mBJ predicts that a neutral copper interstitial defect (Cu_i) in ZnHfSb2 [R3m] (28-atom cell) (remark: doubtful) has a total spin moment per cell of 0.000 μ_B and a max. atomic spin moment ms of 0.001 μ_B.

PBE+D3(BJ) gives 1T'-molybdenum ditelluride a heat of formation of -0.26 eV/atom. When it is measured, the formation enthalpy is -84 kJ/mol, or -0.2902 eV/atom (powder, 298.15 K, quoted from O'Hare and Hope).